Within PBEsol, LuSi (#63) (remark: not checked against measurements) is found to have an electron-phonon coupling constant λ of 0.255, a transport electron-phonon coupling constant λtr along a of 0.275, an electron–phonon transport coupling parameter λtr for current along b of 0.261, a c-axis transport electron–phonon coupling constant of 0.308 and an Allen-Dynes logarithmic average phonon frequency of 19.1 meV. CuS2 (Pnnm) was studied in r²SCAN (remark: not checked against measurements), where its electron-phonon coupling constant λ equals 0.431, its transport electron-phonon coupling constant λtr along a equals 0.503, its electron–phonon transport coupling parameter λtr for current along b equals 0.454, its c-axis transport electron–phonon coupling constant equals 0.506 and its Allen-Dynes logarithmic average phonon frequency equals 17.3 meV. Measurements on CuS2 (Pa-3) find an electron–phonon coupling constant of 0.47 (by McMillan's formula, from Tc and the Debye temperature). Ni2In3 (P-3m1) was studied in r²SCAN (remark: not checked against measurements), where its electron-phonon coupling constant λ equals 0.159, its transport electron-phonon coupling constant λtr along a equals 0.174, its c-axis transport electron–phonon coupling constant equals 0.157 and its Allen-Dynes logarithmic average phonon frequency equals 14.5 meV. Pd2In3 (#164) was studied in r²SCAN (remark: not checked against measurements), where its electron-phonon coupling constant λ equals 0.247, its transport electron-phonon coupling constant λtr along a equals 0.259, its c-axis transport electron–phonon coupling constant equals 0.245 and its Allen-Dynes logarithmic average phonon frequency equals 11.3 meV. Within r2SCAN + SOC, B1 LuS (remark: not checked against measurements; the phonons aren't converged) is found to have an electron-phonon coupling constant λ of 0.906, a transport EPC constant λtr of 1.34 and an Allen-Dynes logarithmic average phonon frequency of 9.80 meV. Within r²SCAN, LiAg2Al (#225) (remark: not checked against measurements) is found to have an electron-phonon coupling constant λ of 0.299, a transport EPC constant λtr of 0.311 and an Allen-Dynes logarithmic average phonon frequency of 15.5 meV. Within PBEsol, HfRh3 (Pm-3m) (remark: not checked against measurements) is found to have an electron-phonon coupling constant λ of 0.378, a transport EPC constant λtr of 0.380 and an Allen-Dynes logarithmic average phonon frequency of 18.3 meV. Within PBEsol, L21 Cu2ZrAl (remark: not checked against measurements) is found to have an electron-phonon coupling constant λ of 0.379, a transport EPC constant λtr of 0.446 and an Allen-Dynes logarithmic average phonon frequency of 12.1 meV. Within r²SCAN, L12 Zr3Al (remark: not checked against measurements) is found to have an electron-phonon coupling constant λ of 0.449, a transport EPC constant λtr of 0.445 and an Allen-Dynes logarithmic average phonon frequency of 16.6 meV. Heusler Rh2CuSn (Fm-3m) was studied in r²SCAN (remark: not checked against measurements), where its electron-phonon coupling constant λ equals 0.102, its transport EPC constant λtr equals 0.108 and its Allen-Dynes logarithmic average phonon frequency equals 13.0 meV. Within r²SCAN, rock salt NbC (#225) (remark: not checked against measurements) is found to have an electron-phonon coupling constant λ of 1.05, a transport EPC constant λtr of 1.44 and an Allen-Dynes logarithmic average phonon frequency of 23.8 meV. Measurements on it find an electron–phonon coupling constant of 0.61. Within PBEsol, A15 Mo3Al (Pm-3n) (remark: not checked against measurements) is found to have an electron-phonon coupling constant λ of 0.291, a transport EPC constant λtr of 0.298 and an Allen-Dynes logarithmic average phonon frequency of 24.8 meV. Within RPBE, Li2AgSn (#216) (remark: not checked against measurements) is found to have an electron-phonon coupling constant λ of 0.390, a transport EPC constant λtr of 0.374 and an Allen-Dynes logarithmic average phonon frequency of 11.5 meV. HfNi2Si2 (I4/mmm) was studied in PBEsol (remark: not checked against measurements), where its electron-phonon coupling constant λ equals 0.291, its transport electron-phonon coupling constant λtr along a equals 0.314, its c-axis transport electron–phonon coupling constant equals 0.329 and its Allen-Dynes logarithmic average phonon frequency equals 18.8 meV. Ta2N (#164) was studied in PBEsol (remark: not checked against measurements), where its electron-phonon coupling constant λ equals 0.485, its transport electron-phonon coupling constant λtr along a equals 0.530, its c-axis transport electron–phonon coupling constant equals 0.498 and its Allen-Dynes logarithmic average phonon frequency equals 21.4 meV. Within RPBE, TaB (Cmcm) (remark: not checked against measurements) is found to have an electron-phonon coupling constant λ of 0.248, a transport electron-phonon coupling constant λtr along a of 0.241, an electron–phonon transport coupling parameter λtr for current along b of 0.249, a c-axis transport electron–phonon coupling constant of 0.241 and an Allen-Dynes logarithmic average phonon frequency of 28.0 meV.